Compound	Symmetry	Case	observed	Method	Atomic volume [Å³ per atom]
ordered Li₃OCl₀.₅Br₀.₅	P4/mmm, #123	-	-	r2SCAN	12
Co₃Ni₃S₄Sn₄	Cm, #8	-	-	PET-OMat-S (machine-learned potential)	16
Ge₂Pt₂Th	P4/nmm, #129	-1% biaxial strain in the (001) plane	-	PET-OMat-S (machine-learned potential)	19
BRe₃	Cmcm, #63	-	volume 12.21 Å³/atom (diffraction)	SevenNet-l3i5 (machine-learned potential)	13
Eu₃Ni₃Sb₄	I-43d, #220	-	-	PBE+U	23
C₅Hf₂Mo₂W	R-3m, #166	-2% biaxial strain in the (0001) plane	-	PET-OMat-S (machine-learned potential)	11
Ag₃As	Pm-3m, #221	-	-	PBEsol	17
A15 IrTi₃	Pm-3n, #223	-	volume 15.71 Å³/atom (diffraction)	PET-OMat-S (machine-learned potential)	16
Al₂MgO₆Zr	R32, #155	-	-	PBEsol	9
SnSi6Ge7	C2	-0.5% biaxial strain in the (100) plane	-	PBEsol	22
AlAs₂Ga₅P₄	P3m1, #156	-1.6% uniaxial strain along [11-20]	-	PBE	22
B2 ScAl	Pm-3m	+3% biaxial strain in the (111) plane	-	PET-OMAD-S (machine-learned potential)	20
CN₃Ti₈	P2/m, #10	+3% uniaxial strain along [010]	-	r2SCAN	13
LiPd	P-6m2, #187	-1.5% biaxial strain in the (10-10) plane	unstrained LiPd (P-6m2): volume 13.70 Å³/atom (diffraction)	PET-OMAD-S (machine-learned potential)	13
Be₂Ge	Fm-3m, #225	-	-	PBEsol	13
paraelectric Bi₂Nb₂O₉Pb	-	at 8 GPa	Bi2Nb2O9Pb (I4/mmm) at ambient pressure: volume 13.78 Å³/atom (diffraction)	PBE+D3(BJ)	13
ClCuMgP	Pmm2, #25	+0.75% uniaxial strain along [100]	-	PW91	23
bcc Nb	-	at 6 GPa	Nb (Im-3m) at ambient pressure: volume 18.07 Å³/atom (diffraction)	EAM (force field)	17
AgIn3	P63/mmc	-	-	PBEsol	26
CrO₃Ti	R32, #155	-	-	SevenNet-l3i5 (machine-learned potential)	11
epsilon-FeSi	P2₁3, #198	+1% biaxial strain in the (111) plane	-	PET-MAD-S 1.6 (machine-learned potential)	11
TaW	Cmmm, #65	-	-	LAK	18
Cd5ZnSe6	R3	-	-	PET-MAD-S 1.6+D3(BJ) (machine-learned potential)	27
AlBrCuN	I2₁2₁2₁, #24	-0.8% biaxial strain in the (001) plane	-	PET-MAD-S 1.6 (machine-learned potential)	16